HSE gives tetragonal Ti4Ni4In2BiSb (space group No. 82) (biaxially strained by -1.5% in the (001) plane) (remark: without LO-TO splitting) an ω_max(Γ) of 280 cm-1. LDA (VWN) predicts that cubic Fe5Al3 (space group No. 229) has a magnetization M of 0.74 μB/atom. r2SCAN-L gives trigonal Sr2Au (space group No. 164) a volume per atom of 42.0 Å3/atom. PET-OMAD-S (machine-learned potential) gives monoclinic Sr3YSi4 (space group No. 8) an incompressibility of 51 GPa. BEEF-vdW gives gamma-GaSe (space group R3m) (+0.8% uniaxial strain along [11-20]) a computed energy gap of 0.85 eV. When unstrained GaSe (R3m) is measured, the band gap is 2.0 eV. HSE predicts that monoclinic ZrNbSi2 (space group No. 11) has a volume per atom of 16.3 Å3/atom. LDA predicts that cinnabar-type CdTe (space group No. 152) (ε = +1% along [1-100], all other strain components zero) has a lowest q = 0 optical phonon frequency ν_opt (minus sign if imaginary) of -30.62 cm-1. r²SCAN gives trigonal CdBeSeTe (space group No. 156) a lowest q = 0 optical phonon frequency ν_opt (minus sign if imaginary) of 23.00 cm-1. GGA-PBEsol gives hexagonal NaBeAs (space group No. 194) a mean high-frequency relative permittivity of 8.323 and a directionally averaged long-wavelength refractive index of 2.885. TASK predicts that skippenite (Bi2Se2Te) (space group R-3m) (+1.2% shear strain between [1-100] and [11-20]) has a computed energy gap of 1.48 eV. When unstrained Bi2Se2Te (alloy, R-3m) is measured, the band gap is 0.25 eV (ARPES at 10-80 K). GW (G₀W₀@PBE) predicts that rhombohedral CaY2SnO6 (space group No. 146) has a computed minimum direct energy gap of 5.431 eV. r²SCAN gives KZn2BO3Cl2 (space group R32) (+0.75% biaxial strain in the (0001) plane) a strain energy of 0.793 meV per atom and an average in-plane stress (tensile positive) of 0.818 GPa. GGA-PBEsol predicts that cubic NaRa2O6Br (space group No. 225) has a heat of formation of -1.45 eV per atom. HISS predicts that hexagonal TiNi2Si (space group No. 194) (at the lattice parameters of ScNi2Si) has an electronic DOS in a window of about ±0.2 eV centered on the Fermi energy of 0.669 states/eV per atom. HISS predicts that VPt2S5Se (space group P3m1) has a magnetization M of 0.13 μB/atom. HSE predicts that monoclinic AlGaAsSb (space group No. 9) has a computed energy gap of 1.62 eV. r2SCAN+SOC predicts that cubic MnRuNiAl (space group No. 216) has a magnetization M of 1.02 μB/atom. HISS+SOC predicts that cubic Hg3Se2Cl2 (space group No. 199) has a computed energy gap of 3.35 eV. In experiments on it, the band gap is 3.2 eV. GGA-PBEsol gives trigonal Pd3Ge2 (space group No. 164) an electronic DOS in a window of about ±0.2 eV centered on the Fermi energy of 0.587 states/eV per atom, a ħω_p (directional average) of 6.037 eV, a Drude plasma frequency for light polarized in the basal plane of 6.094 eV, a c-axis unscreened plasma energy of 5.921 eV, a ρ × λ (directional average) of 8.578 10⁻¹⁶ Ω m² and a resistivity–mean free path product in the basal plane of 8.277 10⁻¹⁶ Ω m². PBEsol+DMFT gives VFe3 (space group Pm-3m) (-0.5% uniaxial strain along [111]) a largest persistent d-electron local moment in the paramagnet of 1.002 Bohr magnetons, a maximum equal-time d-shell moment of 2.065 Bohr magnetons and a quasiparticle mass enhancement of 2.432. PET-MAD-S 1.6 (machine-learned potential) predicts that rhombohedral NaO3At (space group No. 161) has an incompressibility of 46 GPa. M08-HX predicts that cubic Ga2O3 (space group No. 206) has a computed minimum direct energy gap of 8.036 eV. Measurements on Ga2O3 (β, C2/m) find a smallest direct gap of 4.9 eV (ARPES). GGA-PBEsol gives tetragonal Hf4Sb3AsBi4 (space group No. 107) a heat of formation of -0.19 eV per atom. rev-vdW-DF2 gives hexagonal LiBaP (space group No. 187) (remark: without LO-TO splitting) an ω_max(Γ) of 375 cm-1.